| Crystal | Space group | System | measured | Functional | Remark | Maximum zone-center phonon frequency (no LO-TO splitting) [cm⁻¹] |
|---|---|---|---|---|---|---|
| Zn2GaAl3O8 | Cm | - | - | SevenNet-l3i5 (machine-learned potential) | without LO-TO splitting | 724 |
| cubic TaC | - | - | - | PBEsol | without LO-TO splitting | 561 |
| Sc$_{2}$YN$_{3}$ | I4/mmm | - | - | PET-OMAD-S (machine-learned potential) | without LO-TO splitting | 602 |
| A7 Sb | - | -1.5% uniaxial deformation along [1$\bar{1}$00] | Sb (R-3m): highest zone-centre phonon 150 cm⁻¹ (at room temperature, by Raman spectroscopy, on crystalline antimony of 99.999% purity) | SevenNet-l3i5 (machine-learned potential) | without LO-TO splitting | 151 |
| SiC$_{7}$ | P$\bar{4}$3m | (001)-plane biaxial strain: +1.6% | - | MEAM (force field) | without LO-TO splitting | 1097 |
| 4H-SiC | P6$_{3}$mc | - | SiC (3-layer polytype, F-43m): highest zone-centre phonon 795 cm⁻¹ (Raman) | PET-OMat-S (machine-learned potential) | without LO-TO splitting | 903 |
| CuGaSeTe | P4/mmm | - | - | PBE | without LO-TO splitting | 172 |
| Hg3S2Se | Cm | - | - | Stillinger-Weber (force field) | without LO-TO splitting | 342 |
| Cd$_{5}$HgTe$_{6}$ | P3m1 | - | - | PET-OMat-S (machine-learned potential) | without LO-TO splitting | 147 |
| TaGa$_{3}$ | I4/mmm | - | - | PBEsol | without LO-TO splitting | 228 |
| ordered Mg$_{0.25}$Zn$_{0.75}$O | Cm | (100)-plane biaxial strain: -2.4% | - | MACE-MPA-0 (machine-learned potential) | without LO-TO splitting | 534 |
| Ta$_{2}$O$_{5}$ | Cmmm | +3% uniaxial deformation along [100] | - | PBEsol | without LO-TO splitting | 841 |
| Mg$_{4}$As$_{2}$S | P$\bar{6}$m2 | - | - | PBEsol | without LO-TO splitting | 437 |
| ordered In$_{0.5}$Al$_{0.5}$Sb$_{0.75}$As$_{0.25}$ | R3m | - | - | PET-OMAD-S (machine-learned potential) | without LO-TO splitting | 345 |
| NaNbO$_{3}$ | R3c | - | - | PBEsol | without LO-TO splitting | 905 |
| ScPb$_{2}$TaO$_{6}$ | Amm2 | (001)-plane biaxial strain: -2% | unstrained ScPb2TaO6 (Fm-3m): highest zone-centre phonon 823 cm⁻¹ (single crystal, Raman scattering) | PBE | without LO-TO splitting | 762 |
| PbO | P4/nmm | in the SnO lattice | - | PBE+D3(BJ) | without LO-TO splitting | 477 |
| 2H-TaS$_{2}$ | - | - | highest zone-centre phonon 400 cm⁻¹ (2H, Raman spectroscopy) | r²SCAN+D3(BJ)-ATM | without LO-TO splitting | 406 |
| Ti2CSe2 | I4/mmm | on the lattice of Ti2CS2 | - | r²SCAN+rVV10 | without LO-TO splitting | 578 |
| NaCl-type ScS | - | +4.5% (111) biaxial strain, out-of-plane dimension fixed | - | PBE | without LO-TO splitting | 254 |
| PtNi$_{2}$ | I4/mmm | - | - | PBEsol | without LO-TO splitting | 264 |
| wurtzite ZnSe | - | - | ZnSe (zinc blende, F-43m): highest zone-centre phonon 205 cm⁻¹ (powder, 300 K, Raman scattering) | RPBE+U | without LO-TO splitting | 191 |
| HfTaN$_{2}$ | P$\bar{6}$m2 | - | - | PET-OMAD-S (machine-learned potential) | without LO-TO splitting | 648 |
| Pr$_{2}$SnAu$_{2}$ | P4/mbm | - | - | PET-OMat-S (machine-learned potential) | without LO-TO splitting | 135 |
| YCuOTe | Pmm2 | - | - | PBEsol | without LO-TO splitting | 449 |
| ThMoB$_{4}$ | Cmmm | - | - | r2SCAN | without LO-TO splitting | 868 |
| rock salt VC | Fm$\bar{3}$m | +1.6% (001) biaxial strain, out-of-plane dimension fixed | - | PET-MAD-S 1.6 (machine-learned potential) | without LO-TO splitting | 493 |
| ordered InTe$_{0.25}$Se$_{0.25}$S$_{0.5}$ | P3m1 | - | - | PBE+D3(BJ) | without LO-TO splitting | 260 |
| SnCd3Zn2O6 | P3m1 | - | - | MACE-MPA-0 (machine-learned potential) | without LO-TO splitting | 531 |
| CuO | P4$_{2}$/mmc | +2.4% [001] uniaxial strain, lateral dimensions fixed | unstrained CuO (monoclinic (tenorite), C2/c): highest zone-centre phonon 625 cm⁻¹ (powder, 300 K, Raman spectroscopy) | LDA | without LO-TO splitting | 522 |
| In$_{2}$O | Pn$\bar{3}$m | - | - | PBEsol | without LO-TO splitting | 317 |
| ordered HgS$_{0.25}$Se$_{0.5}$Te$_{0.25}$ | Amm2 | - | - | Stillinger-Weber (force field) | without LO-TO splitting | 324 |